ErSiH (Cmcm)
functional: DFT (r2SCAN)
remark: 4f levels left out
theoretical band gap: 0.00 eV

Bi₃O₂S₃ (I4/mmm)
functional: G0W0 with spin-orbit coupling
theoretical band gap: 0.55 eV

CuInSnS₄ (I4̄)
functional: DD-r2SCANH with spin-orbit coupling
theoretical band gap: 1.90 eV
experiment: CuInSnS4 (I-4): band gap = 1.4 eV (nanostructure, UV-vis absorption)

Cu₁₆Cd₇SnSi₈Se₂₄S₈ (Cm)
functional: r2SCANh
theoretical band gap: 1.63 eV

Pr₂NbO₄(AsO₄) (I4̄m2)
functional: hybrid DFT (HSE06)
remark: 4f levels left out
theoretical band gap: 6.03 eV

Gd₄Zr₃O₁₂ (P1̄)
functional: hybrid DFT (HSE06)
theoretical band gap: 5.75 eV

defect chalcopyrite ZnGa₂S₄
functional: DD-r2SCANH with spin-orbit coupling
theoretical band gap: 4.06 eV

Nb₂VC₂ (C2/m)
functional: DFT (PBEsol)
theoretical band gap: 0.00 eV

AgInAl₄Se₈ (F4̄3m)
functional: DFT (r2SCAN)
theoretical band gap: 0.38 eV

Pb₂OF₂ (P4₂/nmc)
functional: hybrid DFT (HSE06)
theoretical band gap: 3.75 eV

double perovskite Sr₂ZnWO₆ (P2₁/c)
functional: hybrid DFT (HSE06)
theoretical band gap: 4.72 eV

Ga2SbAs (I-42d)
functional: QSGW
theoretical band gap: 1.30 eV
experiment: GaAs0.5Sb0.5 (alloy, F-43m): band gap = 0.81 eV

Al₃₁RuO₄₈ (R3)
functional: DFT (r2SCAN)
theoretical band gap: 0.90 eV

RbYZnS₃ (Cmcm)
functional: hybrid DFT (HSE06)
theoretical band gap: 3.64 eV

ScO₂ (C2/m)
functional: hybrid DFT (HSE06)
theoretical band gap: 5.31 eV

Cu₂InGaTe₄ (I4̄)
functional: hybrid DFT (HSE06)
theoretical band gap: 1.21 eV
experiment: Cu2InGaTe4 (alloy, I-42d): band gap = 1.27 eV (film, optical absorption)

Rb2Te2 (P-62m)
functional: r2SCAN+rVV10
theoretical band gap: 0.70 eV

Ta₉VO₂₅ (I4̄)
functional: an optimally tuned hybrid with spin-orbit coupling
theoretical band gap: 4.63 eV

Sr32TiV7N32 (P1)
functional: hybrid DFT (HSE06)
theoretical band gap: 0.72 eV

ZnMnFe₄O₈ (F4̄3m)
functional: hybrid DFT (HSE06)
theoretical band gap: 1.98 eV

CuZn₃InS₅ (C222₁)
functional: hybrid DFT (HSE06)
theoretical band gap: 2.06 eV

Ba₈Nb₁₅AsO₄₈ (Cm)
functional: r2SCANh
theoretical band gap: 3.54 eV

rhombohedral BiAlO₃
functional: G0W0 with spin-orbit coupling
theoretical band gap: 3.95 eV

Bi₄Te₅Se (Cm)
functional: r2SCAN+rVV10
theoretical band gap: 0.66 eV